First-principles data

At the PBEsol+DMFT level, VSi2C3 (Cmc2_1, orthorhombic) (Cmc21-ordered, unlike-pair fraction 56%) shows a long-time d-shell moment in the paramagnet (maximum over sites) of 0.703 Bohr magnetons, a highest instantaneous on-site magnetic moment of the d electrons of 1.817 Bohr magnetons and a quasiparticle mass enhancement factor m*/m_b of 1.657.
At the PBEsol level, InGa3N4 (R3m, rhombohedral) shows a crystal density of 6.383 g/cm^3, a nearest-neighbor distance averaged over all atoms of 1.959 angstrom, a lattice parameter a of 3.261 angstrom, a length of lattice vector c of 32.20 angstrom and a mean bond length between the Ga site and its 3 nearest neighbours of 1.967 angstrom.
According to LDA, hexagonal palladium monotelluride has a formation energy from the elements of -0.39 eV/atom. In experiments on it, the formation enthalpy is -39 kJ/mol (298 K).
At the HSE06 level, orthorhombic potassium cyanide (Pmmn, orthorhombic) shows a volume per atom of 23.1 Å³ per atom.
At the r²SCAN level, Co4PtAl5 (P4/mmm, tetragonal) ((001) plane strained biaxially by +1.6%, remaining dimensions unchanged) (remark: doubtful) shows a strain-induced change in total energy of 8.235 meV/atom.
At the HISS level, NiAg (Pmma) shows a density of states within about 0.2 eV of the Fermi energy of 0.265 states/eV per atom, a degree of spin polarisation around E_F of -9.91 % and a maximum local spin moment of 0.987 Bohr magnetons.
At the PET-OMat-S (machine-learned potential) level, Rb2TeSeS4 (P1) (+1.2% uniaxial strain along [001]) shows a volume per atom of 33.2 Å³ per atom.
At the r²SCAN level, TiMoGe (Pnma, orthorhombic) (at 2.5 GPa) shows a lattice parameter a of 6.760 angstrom, a cell length b of 3.379 angstrom, a length of lattice vector c of 8.195 angstrom, a crystal density of 7.680 g/cm^3, a nearest-neighbor distance averaged over all atoms of 2.556 angstrom and a distance from titanium to the closest atom in its first coordination shell of 2.631 angstrom.
At the r²SCAN level, La2MnPd3P4 (P-4m2, tetragonal) (remark: not the ground state) shows a formation energy from the elements of -1.06 eV/atom.
According to PBEsol, KPbBr3 (R-3c) has a volume per atom of 37.1 Å³ per atom.
At the r2SCAN+rVV10 level, cobalt monogermanide (CoGe) (P6_3/mmc, hexagonal) (initially wurtzite) shows a density of states within about 0.2 eV of the Fermi energy of 0.903 states/eV per atom, an average electron speed at the Fermi level of 3.367 10⁵ m/s and a relative total energy (C2/m phase taken as zero) of 515.4 meV/atom.
At the PBEsol level, Fe4Sb4Se3S (P1, triclinic) shows a calculated minimum direct band gap of 0.625 eV.
At the CHGNet 0.3.0 (machine-learned potential) level, ZnInPO (Pmc2_1, orthorhombic) (-2.25% strain along [100], no Poisson relaxation) (remark: doubtful: it relaxed to a cell whose proportions differ from the given one's by over 8%) shows a strain-induced change in total energy of 2.352 meV/atom and a uniaxial stress σ (positive in tension) of -1.855 GPa.
According to r²SCAN, HfTiIr4Zn2 (I-4m2, tetragonal) ((001)-plane biaxial strain: +0.8%) has a calculated band gap of 0.00 eV.
At the r²SCAN level, SbNO (I2_12_12_1, orthorhombic) shows a calculated minimum direct band gap of 1.923 eV.
According to PBEsol+DMFT, NiTiO3 (R-3) has a calculated band gap of 3.21 eV.
At the MEAM (force field) level, Fe4CoNi15 (P4/mmm, tetragonal) shows a bulk modulus K of 187 GPa.
According to LDA, MnN2Se2 (P-3m1, trigonal) has a net magnetization of 0.53 μ_B/atom.
At the HSE06@PBE level, hexagonal boron nitride shows a calculated minimum direct band gap of 4.851 eV. As measured, BN (hexagonal (layered), P63/mmc) has a smallest direct gap of 6.42 eV (film, 300 K, photocurrent excitation spectroscopy).
At the HSE06 level, NiAgF4 (C2/m, monoclinic) (lattice fixed to that of PdAgF4) shows a maximum local spin moment of 0.979 Bohr magnetons.
According to PET-MAD-S 1.6 (machine-learned potential), TaRh2Al (P4/mmm, tetragonal) (-3% strain along [110], no Poisson relaxation) has a strain-induced change in total energy of 12.50 meV/atom and a uniaxial stress σ (positive in tension) of -9.418 GPa.
According to r²SCAN, CsOsF6 (R-3m) (+1% uniaxial strain along [1-100]) (remark: doubtful: two programs disagree under PBEsol) has a hole effective mass m_h* harmonically averaged over directions of 8.352 m₀.
At the HSE06 level, ZnCdVN3 (Cm, monoclinic) (lattice fixed to that of ZnCdTaN3) shows a calculated minimum direct band gap of 2.513 eV and a median energy of optical transitions of 5.471 eV.
According to revTPSS, YInCO (P63mc) has a calculated band gap of 1.01 eV.
According to r²SCAN, Li3MgRh4Zn4 (Cm, monoclinic) has a density of states within about 0.4 eV of the Fermi energy of 0.409 states/eV per atom, a VRH shear modulus G of 40.13 GPa, an isotropic Young's modulus in the Voigt–Reuss–Hill (VRH) scheme of 107.4 GPa, a Poisson's ratio ν_H in the Hill approximation of 0.338, a longitudinal sound speed in the polycrystalline material of 4.702 km s⁻¹ and a speed of sound (shear waves, polycrystal) of 2.328 km s⁻¹.
At the PBEsol level, Rh5Ni2 (I4/mmm, tetragonal) (at 6 GPa) shows a net magnetization of 0.00 μ_B/atom.
At the rev-vdW-DF2 level, PSeSN3Cl2 (P-1) (on the lattice of VSeSN3Cl2) shows an electron band mass of 1.55 m₀.
At the HSE06 level, CdMnS2 (Cm, monoclinic) ((100)-plane biaxial strain: -1%) shows a net magnetization of 0.00 μ_B/atom.
At the rSCAN level, MgPd2Ag (Fm-3m, cubic) shows a calculated band gap of 0.00 eV.
At the rev-vdW-DF2 level, VPt2S2Se4 (P3m1, trigonal) (AFM stacking of FM (10-10) layers) shows a volume per atom of 19.8 Å³ per atom.
According to HSE06, HfVSe2Te2 (P3m1, trigonal) (at 1.5 GPa) has a net magnetization of 0.25 μ_B/atom.
According to MS2, YAu4Ag2 (I4/mmm, tetragonal) has a formation energy from the elements of -0.39 eV/atom.